{"formula": "ε-Bi2O3", "xc": "DD-r2SCANH with spin-orbit coupling", "computed energy gap [eV]": 3.78, "lab value": "Bi2O3 (α, monoclinic, P21/c): band gap = 2.8 eV"}
{"formula": "SnBaF4", "sg": "P4/nmm", "xc": "HSE", "computed energy gap [eV]": 4.42}
{"formula": "Y2P4O13", "sg": "C2/c", "xc": "DD-r2SCANH with spin-orbit coupling", "computed energy gap [eV]": 9.64}
{"formula": "Zn3Cu6As4S12", "sg": "P1", "xc": "HSE", "computed energy gap [eV]": 1.72}
{"formula": "Cu16Hg7ZnGe8S32", "sg": "Cm", "xc": "r2SCANh", "computed energy gap [eV]": 1.13}
{"formula": "Ir2LaSi2", "sg": "I4/mmm", "xc": "r²SCAN", "computed energy gap [eV]": 0.00, "lab value": "Ir2LaSi2 (P4/nmm): band gap = 0 eV (a metal, no gap)"}
{"formula": "Bi2Te2Se", "sg": "R-3m", "xc": "HSE06+D3", "computed energy gap [eV]": 0.39, "lab value": "band gap = 0.3 eV"}
{"formula": "Zn7TaGe8As12P4", "sg": "P1", "xc": "HSE", "computed energy gap [eV]": 0.00}